Computed values

We ran PBE+D3(BJ) on SiSe₂ (silicon diselenide) (Ibam, orthorhombic) (-0.75% biaxial strain in the (100) plane) and found that its strain energy is 0.636 meV/atom and its mean in-plane normal stress in the tension-positive convention is -0.439 GPa. We ran r2SCAN+D3(BJ) on MgO₆Sn₅ (P4mm, tetragonal) (+2.25% biaxial strain in the (001) plane) and found that its harmonic average of the effective mass of holes over crystal directions is 1.493 mₑ, its strain energy is 9.539 meV/atom and its mean in-plane normal stress in the tension-positive convention is 3.965 GPa. We ran RPBE on AlScO3 (C2/m) and found that its harmonic average of the effective mass of holes over crystal directions is 2.362 mₑ. We ran PBE+D3 on ZnO (zinc oxide) (+1.5% uniaxial strain along [11-20], other dimensions held) and found that its calculated E_gap is 0.92 eV. When unstrained ZnO (wurtzite, P63mc) is measured, the band gap is 3.2 eV. We ran DFT (LDA) on Br₂CsI₂Rb₃ (I4/mmm, tetragonal) (remark: doubtful) and found that its harmonic average of the effective mass of holes over crystal directions is 0.856 mₑ. We ran DFT-PBE on beta-Si3N4 (P63/m) (+2% biaxial strain in the (0001) plane, other dimensions held) (remark: doubtful) and found that its m_e* is 0.73 mₑ. Experiment gives Si3N4 (amorphous) an electron mass of 0.5 m_e (film, approximate value). We ran DFT-PBEsol on ordered W₀.₅Mo₀.₅N (P6₃/mmc, hexagonal) (+3% uniaxial strain along [1-100]) and found that its calculated E_gap is 0.00 eV. When NbO₃Pb (Pm-3m, cubic) is calculated with DFT (LDA), the formation enthalpy is -2.30 eV atom⁻¹. We ran PBE0 on CoTiO3 (R-3) (+3% biaxial strain in the (10-10) plane) and found that its magnetic moment per atom is 0.60 μB/atom. We ran PBE+D4 on Cu₂O (cuprous oxide) (Pn-3m, cubic) (+4.5% uniaxial strain along [110]) and found that its strain energy is 1.262 meV/atom and its longitudinal stress in uniaxial tension (+) or compression (−) is 0.755 GPa. We ran MACE-MPA-0 (machine-learned potential) on Mo₃N₄Zr (P2/m, monoclinic) and found that its bulk modulus B is 339 GPa. When 2H-SiC (P63mc) is calculated with DFT-PBEsol, the harmonic average of the effective mass of holes over crystal directions is 0.721 mₑ. In experiments on SiC (6H, P63mc), the hole mass is 1 m_e. When Ir₁₁Ni (P-6m2, hexagonal) (at 6 GPa) is calculated with optB88-vdW, the volume is 14.2 Å3/atom. When ordered W₀.₅Mo₀.₅O₃ (Pm, monoclinic) (+2% biaxial strain in the (001) plane, other dimensions held) is calculated with DFT (LDA) (remark: doubtful), the m_e* is 0.94 mₑ. We ran DFT-PBE on Li₂NbO₆Os (R3, rhombohedral) and found that its magnetic moment per atom is 0.23 μB/atom. We ran DFT-PBE on InN₄Sc₂Y (Pmm2, orthorhombic) and found that its harmonic average of the effective mass of holes over crystal directions is 0.382 mₑ. We ran EAM (force field) on AgCuAl2 (R3m) (+1% biaxial strain in the (11-20) plane) and found that its strain energy is 1.521 meV/atom and its mean in-plane normal stress in the tension-positive convention is 1.535 GPa. When Ge₂NiPt (Pmn2₁, orthorhombic) is calculated with DFT-PBEsol, the volume is 14.8 Å3/atom. When m-lithium zirconate (+1% biaxial strain in the (001) plane) is calculated with HSE06@PBE, the calculated E_gap is 5.85 eV. Experimentally, unstrained Li2ZrO3 (C2/c) has a smallest direct gap of 5.5 eV (powder, UV-vis diffuse reflectance). We ran RPBE on HfN₈Si₅ (I-4, tetragonal) (remark: doubtful) and found that its m_e* is 0.83 mₑ. We ran revPBE on BaAlSiH (P3m1) (+1% biaxial strain in the (0001) plane) and found that its volume is 22.1 Å3/atom. When Al₅Ni (C2/m, monoclinic) is calculated with EAM (force field) (remark: without LO-TO splitting), the highest-frequency Γ mode without LO–TO splitting is 389 1/cm. When K₃Nb₂O₉Ta (Cmmm, orthorhombic) (+1% uniaxial strain along [010]) is calculated with DFT (LDA), the calculated E_gap is 1.50 eV. We ran DFT-PBE on C₆Cd (P6/mmm, hexagonal) (on the lattice of SnC6) and found that its calculated E_gap is 0.00 eV. We ran WC on CdGeNSb (P3m1, trigonal) (on the lattice of CdTiNSb) (remark: doubtful) and found that its D(E) averaged from about 0.2 eV below to about 0.2 eV above E_F is 0.061 states/eV per atom. When BrCsF (I4/mmm, tetragonal) (-1.5% biaxial strain in the (001) plane) is calculated with DFT-PBE, the m_e* is 1.43 mₑ. We ran DFT-PBE on CN₂TeZn₆ (Pmn2₁, orthorhombic) (+2.4% biaxial strain in the (100) plane) and found that its longest Zn–neighbour distance in the first coordination sphere is 2.061 Å and its out-of-plane strain ε_⊥ for the (100) orientation is -1.815 %. When In2Ga2SSe3 (P3m1) (+1% uniaxial strain along [1-100]) is calculated with PBE+D3(BJ), the average lateral strain is -0.261 %. We ran LAK on MnAl (manganese aluminum) (Pm-3m, cubic) (on the lattice of MnRh) and found that its magnetic moment per atom is 1.76 μB/atom. When AsNbPTa (Pmm2, orthorhombic) (-0.75% biaxial strain in the (001) plane) is calculated with DFT (r2SCAN), the calculated E_gap is 0.00 eV. When ordered Sn₀.₅Ge₀.₅O₂ (P2/c, monoclinic) (+2% biaxial strain in the (001) plane) is calculated with WC (remark: doubtful), the harmonic average of the effective mass of holes over crystal directions is 3.123 mₑ. We ran DFT-PBE on HfNiSi (F-43m, cubic) and found that its m_e* is 0.63 mₑ.